With GGA-PBEsol, we obtain for BeZnPb2N4 in I-4 a modulus of rigidity (Hill average) of 65.33 GPa, a polycrystalline Young's modulus (Hill) of 168.7 GPa, a second-order elastic constant C11 of 181.6 GPa, a second-order elastic constant C12 of 111.6 GPa, a second-order elastic constant C13 of 107.5 GPa and a second-order elastic constant C33 of 197.6 GPa.

With r2SCAN+D3(BJ), we obtain for InAl4P3As2 in R3m (remark: doubtful: it includes the strain energy of another functional's geometry) a heat of formation of -0.59 eV atom⁻¹.

Calculations on Co2CdGe2 in C2/m with HSE yield a DOS within ~0.4 eV of EF of 0.497 states/eV per atom.

Calculations on rutile (titania) with r²SCAN yield a heat of formation of -3.36 eV atom⁻¹. Measurements on it find a formation enthalpy of -944 kJ/mol (rutile, 298 K).

With GAM, we obtain for In2Ga2BAs5 in I-4m2 a B0 of 54 GPa.

With PET-OMat-S (machine-learned potential), we obtain for MgNi3S4 in P-43m ([001]–[110] shear strain: +1.5%) (remark: without LO-TO splitting) a highest optical phonon frequency at Γ of 444 1/cm.

With r²SCAN, we obtain for Rb3AuI2 in I4/mmm (remark: doubtful) an orientationally averaged effective hole mass (harmonic average) of 2.073 mₑ.

With PBEsol+D3, we obtain for RbNaMgSe2 in I-4m2 (keeping the RbNaCdSe2 lattice) a theoretical min. direct gap of 2.088 eV.

With PET-OMat-S (machine-learned potential), we obtain for Sc2CoGa in P4/mmm a volume of 17.2 A^3/atom.

Calculations on Zr6AuSn in Pm-3 with PET-OMat-S (machine-learned potential) yield a B0 of 108 GPa.

Calculations on CdZnSSe in R3m with HSE yield a theoretical min. direct gap of 1.807 eV. When Cd0.5Zn0.5S0.5Se0.5 (wurtzite, P63mc) is measured, the band gap is 2.43 eV (film, 300 K, optical transmission).

Calculations on GaAl2BN4 in I-42m with GGA-PBEsol yield a B0 of 231 GPa.

Calculations on GeSi7C8 in R3m with GGA-PBEsol yield an orientationally averaged effective hole mass (harmonic average) of 0.620 mₑ.

Calculations on YGa2Cu3O6 in C2/m with HSE yield a volume of 12.3 A^3/atom.

Calculations on sodium silicide in P3m1 with HSE06+D3(BJ) yield a theoretical VBM–CBM gap of 0.00 eV.

Calculations on AlZr6Sn in P-6m2 with PET-OMAD-S (machine-learned potential) yield a modulus of rigidity (Hill average) of 39.54 GPa, a polycrystalline Young's modulus (Hill) of 104.9 GPa, a second-order elastic constant C11 of 146.8 GPa, a second-order elastic constant C12 of 90.39 GPa, a second-order elastic constant C13 of 63.76 GPa and a second-order elastic constant C33 of 178.3 GPa.